Formula & Space group & Case & Theory & Remark & Volume [A^3/atom] & expt. \\
\hline
orthorhombic barium indate & - & +0.5% biaxial strain in the (001) plane & DFT (r2SCAN) & - & 17.2 & unstrained Ba2In2O5 (Ima2): volume 16.97 Å³/atom (diffraction) \\
Hf$_2$Ga$_3$ & Cmcm & -0.75% uniaxial strain along [010] & PET-OMat-S (machine-learned potential) & - & 17.9 & unstrained Hf2Ga3 (Fdd2): volume 17.53 Å³/atom (diffraction) \\
WMo$_2$S$_2$Se$_2$Te$_2$ & P3m1 & -1% biaxial strain in the (0001) plane & rVV10 & - & 22.2 & - \\
MnAu & Pm$\bar{3}$m & - & DFT-PBEsol & doubtful: the cell's symmetry or starting geometry may have kept it from a lower structure & 15.4 & - \\
monoclinic gallium(III) oxide & - & - & GFN1-xTB (tight binding) & - & 11.2 & volume 10.44 Å³/atom (273 K, diffraction) \\
NbCu & P4/mmm & - & DFT (LDA) & - & 14.0 & - \\
Y$_2$AsSb & P$\bar{6}$m2 & - & DFT-PBEsol & - & 26.6 & - \\
Ti$_7$AlN$_2$ & Fm$\bar{3}$m & - & hybrid DFT (HSE06) & - & 14.0 & - \\
KLaAs & Imm2 & at 2 GPa & PET-MAD-S 1.6 (machine-learned potential) & - & 29.3 & - \\
Ca$_3$Nb$_2$O$_8$ & R$\bar{3}$m & - & hybrid DFT (HSE06) & - & 14.5 & - \\
HfScIr$_2$ & P4$_2$/mmc & +3.6% uniaxial strain along [100] & DFT-PBEsol & - & 16.8 & - \\
WPtNi6 & P4/mmm & - & PET-OMat-S (machine-learned potential) & - & 12.0 & - \\
zirconium molybdate & P$\bar{3}$m1 & +1% uniaxial strain along [11-20] & rev-vdW-DF2 & - & 15.3 & unstrained ZrMo2O8 (C2/c): volume 13.00 Å³/atom (diffraction) \\
CaCdPH & P6$_3$mc & - & MS0 & - & 19.2 & - \\
C$_2$As$_4$O$_4$Se$_3$ & C2/c & - & r2SCAN+D4 & - & 20.8 & - \\
CsBiSSe & R3m & - & PET-OMat-S (machine-learned potential) & - & 33.1 & - \\